{"compound": "antifluorite dimagnesium plumbide", "method": "PBE+D3", "c33 [GPa]": 68.2, "c44 [GPa]": 29.4, "c66 [GPa]": 29.4, "expt.": "C44 = 30.9 GPa"}
{"compound": "rock salt calcium monoselenide", "method": "OFR2", "c33 [GPa]": 124, "c44 [GPa]": 29.1, "c66 [GPa]": 29.1}
{"compound": "baddeleyite (zirconium(IV) oxide)", "method": "RPBE", "c33 [GPa]": 254, "c44 [GPa]": 61.0, "c66 [GPa]": 104}
{"compound": "hexagonal close-packed technetium", "method": "BEEF-vdW", "c33 [GPa]": 532, "c44 [GPa]": 119, "c66 [GPa]": 124}
{"compound": "niobium iron antimonide half-Heusler", "method": "revPBE", "c33 [GPa]": 300, "c44 [GPa]": 63.9, "c66 [GPa]": 63.9}
{"compound": "epsilon-FeSi", "space_group": "P213", "method": "r²SCAN", "c33 [GPa]": 367, "c44 [GPa]": 139, "c66 [GPa]": 139, "expt.": "C44 = 125.2 GPa (single crystal, 300 K)"}
{"compound": "jadarite (NaLiHSiB3O8)", "method": "HSEsol", "c33 [GPa]": 131, "c44 [GPa]": 35.1, "c66 [GPa]": 30.4}
{"compound": "rutile manganous fluoride", "method": "OFR2", "c33 [GPa]": 162, "c44 [GPa]": 25.4, "c66 [GPa]": 69.2, "expt.": "C33 = 165.3 GPa (295 K, average of earlier room-temperature measurements), C44 = 30.9 GPa (295 K, average of earlier room-temperature measurements), C66 = 69.4 GPa (rutile, single crystal, resonance frequency)"}
{"compound": "zinc blende beryllium telluride", "method": "r2SCANh", "c33 [GPa]": 103, "c44 [GPa]": 53.7, "c66 [GPa]": 53.7}
{"compound": "beryllium", "space_group": "P63/mmc", "method": "vdW-DF-cx", "c33 [GPa]": 362, "c44 [GPa]": 163, "c66 [GPa]": 140, "expt.": "C33 = 336.4 GPa (hcp, single crystal), C44 = 162.5 GPa (hcp, single crystal), C66 = 132.8 GPa"}
{"compound": "rock salt lithium fluoride", "method": "HSEsol", "c33 [GPa]": 138, "c44 [GPa]": 67.6, "c66 [GPa]": 67.6, "expt.": "C44 = 63.2 GPa (cubic, single crystal, 298 K)"}
{"compound": "BiMn2O5", "space_group": "Pbam", "method": "r2SCAN+D4", "c33 [GPa]": 295, "c44 [GPa]": 85.4, "c66 [GPa]": 72.9}